indium gallium aluminum nitride (In2GaAlN4) [P-42m], neutral aluminum on the gallium site, 32-atom simulation cell by B3PW91 -> calculated maximum bandgap in the neighbourhood of the Fermi energy 2.289 eV, calculated E_gap (HOMO-LUMO) 2.289 eV
indium tin oxide (In4SnO8) [C2/m], neutral oxygen vacancy (next to 4 In), 26-atom simulation cell by optB88-vdW -> calculated maximum bandgap in the neighbourhood of the Fermi energy 0.624 eV, calculated E_gap (HOMO-LUMO) 0.624 eV
tantalum vanadium oxide (TaV3O10) [P-4m2], nitrogen dopant on an oxygen site (next to 1 V), x_N = 5% by rVV10 -> calculated maximum bandgap in the neighbourhood of the Fermi energy 0.515 eV, calculated E_gap (HOMO-LUMO) 0.515 eV
calcium indium titanium oxide (CaIn2TiO6) [R3] by HSE06 hybrid DFT -> calculated maximum bandgap in the neighbourhood of the Fermi energy 4.322 eV, calculated E_gap (HOMO-LUMO) 4.322 eV
YSc4AlN6 [C2/m], neutral Sc vacancy (site 2 of 2), 36-atom cell by HSE06 hybrid DFT (remark: doubtful: the moment doesn't fit the electron count, so bands are partly filled on this k-mesh) -> calculated maximum bandgap in the neighbourhood of the Fermi energy 1.379 eV, calculated E_gap (HOMO-LUMO) 0.000 eV, total magnetic moment per cell 1.75 μB, highest spin magnetic moment among all atomic sites 0.522 μB
RbKAuSb [P21/m] by SCAN+rVV10 -> calculated maximum bandgap in the neighbourhood of the Fermi energy 1.092 eV, calculated E_gap (HOMO-LUMO) 1.092 eV
Cd2Hg8S5Se5 [Cm] by HSE06 hybrid DFT -> calculated maximum bandgap in the neighbourhood of the Fermi energy 0.377 eV, calculated E_gap (HOMO-LUMO) 0.377 eV
yttrium scandium indium nitride (YSc4In3N8) [Pm], oxygen dopant on a nitrogen site (site 5 of 8), substituted fraction x = 1/16 by HSE06 hybrid DFT -> calculated maximum bandgap in the neighbourhood of the Fermi energy 2.176 eV, calculated E_gap (HOMO-LUMO) 0.000 eV
stannite Cu2GeHgS4 [I-42m], tellurium dopant on a germanium site, substituted fraction x = 1/4 by PBE0+SOC -> calculated maximum bandgap in the neighbourhood of the Fermi energy 1.676 eV, calculated E_gap (HOMO-LUMO) 1.676 eV; vs measured: undoped Cu2GeHgS4 (high-temperature orthorhombic, Pmn21): band gap = 1.6 eV
Bi2OS2 [Ibam], antimony dopant on a bismuth site, substituted fraction x = 1/12 by HSE06 hybrid DFT (remark: doubtful: the cells may differ in a second way, such as a distortion that only some of them made, so their differences needn't come from the stated change) -> calculated maximum bandgap in the neighbourhood of the Fermi energy 2.263 eV, calculated E_gap (HOMO-LUMO) 2.263 eV; vs measured: Bi2OS2 (P4/nmm): optical gap = 0.99 eV (from a Tauc plot that assumes a direct transition, at an unstated temperature, by diffuse reflectance, on a powder)
Al2AsGa2Sb3 [P1], neutral aluminum vacancy (next to 2 As and 2 Sb), 32-atom simulation cell by HSE06 hybrid DFT -> calculated maximum bandgap in the neighbourhood of the Fermi energy 1.104 eV, calculated E_gap (HOMO-LUMO) 0.000 eV
As4Si2Sn [P-42m], aluminum dopant on a tin site, substituted fraction x = 1/4 by HSE06 hybrid DFT -> calculated maximum bandgap in the neighbourhood of the Fermi energy 0.397 eV, calculated E_gap (HOMO-LUMO) 0.000 eV
scheelite-type zirconium orthogermanate by r2SCAN+rVV10 -> calculated maximum bandgap in the neighbourhood of the Fermi energy 4.615 eV, calculated E_gap (HOMO-LUMO) 4.615 eV
Ruddlesden-Popper Ba2SnO4 [I4/mmm] by BEEF-vdW -> calculated maximum bandgap in the neighbourhood of the Fermi energy 2.992 eV, calculated E_gap (HOMO-LUMO) 2.992 eV
tiemannite (mercury(II) selenide), lithium dopant on a mercury site, x_Li = 25% by HSE06 hybrid DFT -> calculated maximum bandgap in the neighbourhood of the Fermi energy 0.987 eV, calculated E_gap (HOMO-LUMO) 0.000 eV; vs measured: undoped HgSe (F-43m): band gap = 0.0 eV (zero-gap material)
GaAl3Sb4 [P3m1] by HSE06 hybrid DFT -> calculated maximum bandgap in the neighbourhood of the Fermi energy 1.124 eV, calculated E_gap (HOMO-LUMO) 1.124 eV
NiO [R-3m] by DD-RSH-CAM -> calculated maximum bandgap in the neighbourhood of the Fermi energy 4.721 eV, calculated E_gap (HOMO-LUMO) 4.721 eV, highest spin magnetic moment among all atomic sites 1.802 μB; vs measured: band gap = 4.0 eV (powder, O K-edge x-ray emission and absorption), ordered moment = 1.8 μB (NaCl type, rhombohedrally distorted, for Ni)
PtS8Se2Sn4 [Cm], bromine dopant on a selenium site (site 2 of 2), substituted fraction x = 1/4 by HSE06+D3(BJ) -> calculated maximum bandgap in the neighbourhood of the Fermi energy 1.696 eV, calculated E_gap (HOMO-LUMO) 0.000 eV
GaPSSe3 [P1] by r2SCAN+D4 -> calculated maximum bandgap in the neighbourhood of the Fermi energy 2.067 eV, calculated E_gap (HOMO-LUMO) 2.067 eV
yttrium thallium bismuth sulfide (YTl2BiS4) [P2/m], tin dopant on a bismuth site, substituted fraction x = 1/4 by HSE06 hybrid DFT (remark: doubtful) -> calculated maximum bandgap in the neighbourhood of the Fermi energy 0.446 eV
Cu2SSeTeZr [P-1], neutral copper on the sulfur site, 24-atom simulation cell by r2SCANh (remark: doubtful) -> calculated maximum bandgap in the neighbourhood of the Fermi energy 0.380 eV, calculated E_gap (HOMO-LUMO) 0.380 eV
CsI2K2ORb [I4mm], neutral rubidium vacancy, 35-atom simulation cell by DD-PBE0 (remark: doubtful) -> calculated maximum bandgap in the neighbourhood of the Fermi energy 2.648 eV
lithium platinate [C2/m] by DFT (PBEsol) -> calculated maximum bandgap in the neighbourhood of the Fermi energy 1.976 eV, calculated E_gap (HOMO-LUMO) 1.976 eV; vs measured: band gap = 2.3 eV (UV-visible reflectance)
thortveitite-type scandium digermanate, nickel dopant on a germanium site, substituted fraction x = 1/8 by HSE06 hybrid DFT -> calculated maximum bandgap in the neighbourhood of the Fermi energy 2.543 eV, calculated E_gap (HOMO-LUMO) 2.543 eV, total magnetic moment per cell 4 μB, highest spin magnetic moment among all atomic sites 2.092 μB